## Ba2SnOS3 [Immm]
PBEsol results
wavenumber of the lowest-lying optical phonon at the Brillouin zone centre (negative if imaginary): -67.21 1/cm

## BaFe2Si [P63/mmc]
PBEsol results
wavenumber of the lowest-lying optical phonon at the Brillouin zone centre (negative if imaginary): 31.70 1/cm

## PbZnTe2 [P4/mmm]
MACE-MPA-0 (machine-learned potential) results
wavenumber of the lowest-lying optical phonon at the Brillouin zone centre (negative if imaginary): -80.26 1/cm

## Mg2AgAlSe4 [I-42m]
PBEsol results
wavenumber of the lowest-lying optical phonon at the Brillouin zone centre (negative if imaginary): 42.75 1/cm
average electronic part of the relative permittivity: 5.820
polarization-averaged long-wavelength refractive index: 2.413

## AgIn3As2S2 [P-4m2]
vdW-DF-C09 results
wavenumber of the lowest-lying optical phonon at the Brillouin zone centre (negative if imaginary): 33.43 1/cm

## YAgCuCd [F-43m]
PBEsol results
wavenumber of the lowest-lying optical phonon at the Brillouin zone centre (negative if imaginary): 86.05 1/cm
reflectivity R(λ = 589 nm): 63.84 %
index of refraction at 589 nm: 1.073
optical extinction coefficient at a wavelength of 589 nm: 2.751
index of refraction at 193 nm: 0.909
optical extinction coefficient at a wavelength of 193 nm: 1.964

## WCu3Ni4 [I4/mmm]
MACE-MPA-0 (machine-learned potential) results
wavenumber of the lowest-lying optical phonon at the Brillouin zone centre (negative if imaginary): 111.3 1/cm

## In3Al2Sb4As [Imm2]
PET-OMat-S (machine-learned potential) results
wavenumber of the lowest-lying optical phonon at the Brillouin zone centre (negative if imaginary): 35.36 1/cm

## vacancy-ordered double perovskite Rb2PtCl6 [Fm-3m], +1% biaxial strain in the (001) plane
r2SCAN+D3(BJ)-ATM results
wavenumber of the lowest-lying optical phonon at the Brillouin zone centre (negative if imaginary): 50.51 1/cm
average electronic part of the relative permittivity: 3.172
polarization-averaged long-wavelength refractive index: 1.781
double refraction (ne − no): 0.001
expt.: unstrained Rb2PtCl6 (Fm-3m): refractive index 1.817 (powder, at 589 nm, grain immersion in white light)

## Ba6AlPbSb [P-6]
PET-OMat-S (machine-learned potential) results
wavenumber of the lowest-lying optical phonon at the Brillouin zone centre (negative if imaginary): 41.47 1/cm

## Cs2InH5 [P4/mmm]
PBEsol results
wavenumber of the lowest-lying optical phonon at the Brillouin zone centre (negative if imaginary): 44.77 1/cm
average electronic part of the relative permittivity: 3.796
polarization-averaged long-wavelength refractive index: 1.948

## In3Al2BAs6 [P3m1]
MACE-MPA-0 (machine-learned potential) results
wavenumber of the lowest-lying optical phonon at the Brillouin zone centre (negative if imaginary): 28.30 1/cm

## InAlS2 [C2/c]
SevenNet-l3i5 (machine-learned potential) results
remark: doubtful: it relaxed to a cell whose proportions differ from the given one's by over 8%
wavenumber of the lowest-lying optical phonon at the Brillouin zone centre (negative if imaginary): 48.38 1/cm

## MnCoNbSi2 [I-4m2]
LDA results
remark: not the ground state; doubtful
wavenumber of the lowest-lying optical phonon at the Brillouin zone centre (negative if imaginary): 141.9 1/cm

## CaF2-type NiSi2, (001) plane strained biaxially by +0.75%
WC results
wavenumber of the lowest-lying optical phonon at the Brillouin zone centre (negative if imaginary): 307.4 1/cm

## HfSn2TiS8 [C2/m]
PET-OMAD-S (machine-learned potential) results
wavenumber of the lowest-lying optical phonon at the Brillouin zone centre (negative if imaginary): 36.16 1/cm